DFT results

| Formula | Space group | Functional | Remark | Result | lab value |
|---|---|---|---|---|---|
| Ra3BaO4 | P6_3/mmc, #194 | HSE06 | - | theoretical band gap 3.35 eV | - |
| KOsGe2 | R-3m, #166 | r2SCAN+rVV10 | - | net magnetic moment 0.00 μB/atom | - |
| La5C2I9 | Iba2, #45 | HSE06 | - | theoretical least direct gap 1.94 eV | - |
| V2Ru4BeAs | P4/mmm, #123 | r²SCAN | - | largest atomic moment 0.94 μB; magnetisation 0.00 T; size of the spin polarisation at Fermi level 0.0 %; lead of parallel spins over the best other order -4 meV per magnetic atom | - |
| Ca2InF7 | Aem2, #39 | r²SCAN | - | theoretical band gap 5.42 eV | - |
| Zn2Al3F13 | R-3m | GGA-PBE | - | net magnetic moment 0.00 μB/atom | - |
| Be3P2 | P42/nmc | r²SCAN | - | density 2.24 g/cm³; energy above competing phases -86 meV/atom; cohesive energy 3.96 eV/atom | Be3P2 (cubic, Ia-3): density 2.24 g/cm³ (298 K) |
| NiMnSe2 | Pmma, #51 | r2SCAN+rVV10 | - | theoretical least direct gap 0.62 eV | - |
| Cu2V4O11 | P-1, #2 | r²SCAN | - | formation energy -2.07 eV/atom | - |
| LaCdAsO | P4/nmm | r²SCAN | - | theoretical band gap 1.59 eV | - |
| CaTi2O5 | Pmmn | r²SCAN | - | bulk modulus 72 GPa | - |
| β-ErH2 | Fm-3m | GGA-PBE | - | volume 11.2 Å³/atom | volume 11.20 Å³/atom (diffraction) |
| YCmBr6 | R3, #146 | r2SCAN+rVV10 | - | density 4.81 g/cm³; energy above competing phases 27 meV/atom; cohesive energy 4.24 eV/atom | - |
| KPt2ScO6 | P-31m, #162 | HSE06 | - | theoretical band gap 3.75 eV | - |
| Ta7Re3Ni6B2 | Amm2, #38 | GGA-PBE | - | theoretical band gap 0.00 eV | - |
| CrOCl | Pmmn, #59 | r²SCAN | the magnetic order is undecided | largest atomic moment 2.45 μB; magnetisation 0.71 T; lead of parallel spins over the best other order 0.0 meV per magnetic atom | - |